Simulation summary

Task: estimate the WC result for cubic CuMoFr2I6 (Fm-3m) (under 0.5 GPa) (remark: not the ground state).
Answer: largest spin moment on one atom 2.305 μB

Task: estimate the DFT (PBEsol) result for GeCu2O4 (C2/c) (-1.2% uniaxial strain along [100]).
Answer: largest spin moment on one atom 0.562 μB, energy relative to the unstrained cell 1.067 meV/atom and uniaxial stress, positive in tension -2.561 GPa
Measurements on GeCu2O4 (I41/amd) find an ordered moment of 0.89 μB (for Cu, roughly, at 2 K, by neutron diffraction, on a powder).

Q: What does TM give for rhombohedral manganese disulfide (R-3m)?
A: The largest spin moment on one atom is 2.931 μB.
Measurements on MnS2 (pyrite, Pa-3) find an ordered moment of 5 μB (for Mn).

Q: What does rSCAN give for Ba2LaRuO6 (R-3) (remark: not the ground state)?
A: The largest spin moment on one atom is 2.111 μB.
In experiments on Ba2LaRuO6 (P-1), the ordered moment is 1.96 μB (powder, for Ru, neutron diffraction).